Q: What does r²SCAN give for B₄MoNbTa₂ (Amm2) (remark: metallic, and in good metals electrons carry most of the heat)?
A: The electronic thermal conductivity by Wiedemann Franz at 300 K is 51 W/(m K), the bulk over shear modulus is 1.37, the longitudinal sound speed is 7.26 km/s, the transverse sound speed is 4.42 km/s, the mean sound speed is 4.88 km/s, the Debye temperature is 653 K and the minimum lattice thermal conductivity is 1.8 W/(m K).

Q: What does r²SCAN give for AuBi₂O₆Pd (P2₁/c)?
A: The sizes of spin moments (with spin-orbit coupling, Pd) is 0.45 μB.

Task: estimate the r²SCAN result for Ca₂S₃Y (Immm).
Answer: mean Bader basin volume (Ca) 13.1 Å³, mean Bader basin volume (Y) 15.4 Å³ and mean Bader basin volume (S) 30.4 Å³

Q: What does r²SCAN give for Ga₄IrNi₃Y₂ (P4̄m2)?
A: The reflectance (450 nm) is 51 %, the reflectance (550 nm) is 55 %, the reflectance (633 nm) is 58 % and the reflectance (650 nm) is 58 %.

Task: estimate the r²SCAN result for Ag₂CuY₄Zn (R3̄m).
Answer: unscreened plasma energy of free electrons 4.40 eV, lowest plasmon 11.82 eV, plasmonic quality −ε1/ε2 at 633 nm 0.28, sunlight absorbed by an opaque piece 42 %, daylight through a 10 nm film 45 % and width of hyperbolic range 0.00 eV

Q: What does r²SCAN give for Ba₃Pd₄Sr₃ (Amm2)?
A: The sunlight absorbed by an opaque piece is 50 %, the daylight through a 10 nm film is 32 %, the width of hyperbolic range is 0.00 eV and the mean interband ε2 from 800 to 2500 nm is 26.

Q: What does r²SCAN give for Ag₂In₃NiY₃ (P6̄2m)?
A: The elastic constant (C11) is 134 GPa, the elastic constant (C12) is 51.0 GPa, the elastic constant (C13) is 71.5 GPa, the elastic constant (C33) is 91.4 GPa and the elastic constant (C44) is 56.2 GPa.

Task: estimate the r²SCAN result for Cu₂NiPd₂ (C2/m).
Answer: magnetisation 0.19 T and spin polarisation at Fermi level -48 %

Task: estimate the r²SCAN result for GaIr₂Nb (I4/mmm).
Answer: shear modulus 89.1 GPa, Young's modulus 240 GPa, Poisson ratio 0.35, density 15.1 g/cm³, hydrostatic bulk modulus 266 GPa and universal anisotropy index 1.4

Q: What does r2SCAN+rVV10 give for C18H6Ag2N14 (P21/c)?
A: The electron mass within layers is 13 m_e, the electron density of states mass is 14 m_e, the effective density of conduction states at 300 K is 1.3e+21 per cm³, the distance to the next conduction band is 0.00 eV, the hole mass is 16 m_e and the hole mass within layers is 12 m_e.

Q: What does r²SCAN give for AuCuMgY (F4̄3m)?
A: The permittivity at 633 nm (ε1) is -8.6 and the permittivity at 633 nm (ε2) is 5.6.

Task: estimate the r2SCAN+U result for NbO₆SrU (P3̄1c).
Answer: site moments (U) 0.90 μB

Q: What does r²SCAN give for SnTe3O8 (Ia-3)?
A: The field gradient Vzz (Sn) is -0.194 ×10²¹ V/m², the field gradient's asymmetry (Sn) is 0.00, the field gradient Vzz (Te) is -51.3 ×10²¹ V/m² and the field gradient's asymmetry (Te) is 0.51.

Q: What does r2SCAN with spin–orbit coupling give for Cl₂O₆Pb₂PdSe₂ (P2₁/c)?
A: The r2SCAN gap with the coupling is 1.80 eV.
Measurements on it find a band gap of 1.96 eV (powder, diffuse reflectance absorption edge).

Task: estimate the r2SCAN+U result for FeMg₃O₈Si₂ (Pmc2₁).
Answer: bulk over shear modulus 1.85, longitudinal sound speed 8.11 km/s, transverse sound speed 4.55 km/s, mean sound speed 5.06 km/s, Debye temperature 688 K and minimum lattice thermal conductivity 2.0 W/(m K)

Q: What does r²SCAN give for Ag₁₀CaPd₂ (Fmmm)?
A: The states at the Fermi level is 0.30 per eV per atom.

Task: estimate the r²SCAN result for Pd6Cu2Au (Fmmm).
Answer: nearest neighbours (Pd–Cu) 2.66 Å, nearest neighbours (Pd–Pd) 2.69 Å and nearest neighbours (Pd–Au) 2.73 Å

Task: estimate the r²SCAN result for CSb₆Ti₁₀ (P3̄1m).
Answer: interband ε2 (0.5 eV) 62, interband ε2 (0.75 eV) 47, interband ε2 (1 eV) 36, interband ε2 (1.25 eV) 31, interband ε2 (1.5 eV) 22 and interband ε2 (2 eV) 17

Task: estimate the r2SCAN+rVV10 result for C₁₈H₁₀N₂SSe (Pmn2₁).
Answer: electron density of states mass 5.4 m_e, effective density of conduction states at 300 K 3.1e+20 per cm³, distance to the next conduction band 0.00 eV, hole mass 4.5 m_e, hole density of states mass 6.5 m_e and effective density of valence states at 300 K 4.1e+20 per cm³

Task: estimate the HSE06 result for CoCrF₆ (P1̄).
Answer: calculated band gap 2.57 eV

Task: estimate the r²SCAN result for Co2Ni3Ir (Cmmm) (remark: metallic, and in good metals electrons carry most of the heat).
Answer: bulk over shear modulus 2.46, longitudinal sound speed 5.52 km/s, transverse sound speed 2.83 km/s, mean sound speed 3.17 km/s, Debye temperature 419 K and minimum lattice thermal conductivity 1.2 W/(m K)

Task: estimate the r²SCAN result for As₂Cu₂Hf (P3̄m1).
Answer: shear modulus 47.6 GPa, Young's modulus 126 GPa, Poisson ratio 0.33, density 8.94 g/cm³, hydrostatic bulk modulus 121 GPa and universal anisotropy index 0.64

Q: What does r2SCAN+rVV10 give for K2PbBr4 (Cmmm)?
A: The mean Bader charge (K) is 0.84 e, the mean Bader charge (Pb) is 1.18 e and the mean Bader charge (Br) is -0.72 e.

Task: estimate the r2SCAN+rVV10 result for Bi₂LaMg (P4/nmm).
Answer: field gradient Vzz (La) -1.60 ×10²¹ V/m², field gradient's asymmetry (La) 0.00, quadrupole coupling size (La) 7.95 MHz, highest NQR line (La) 1.70 MHz, field gradient Vzz (Mg) -0.13 ×10²¹ V/m² and field gradient's asymmetry (Mg) 0.00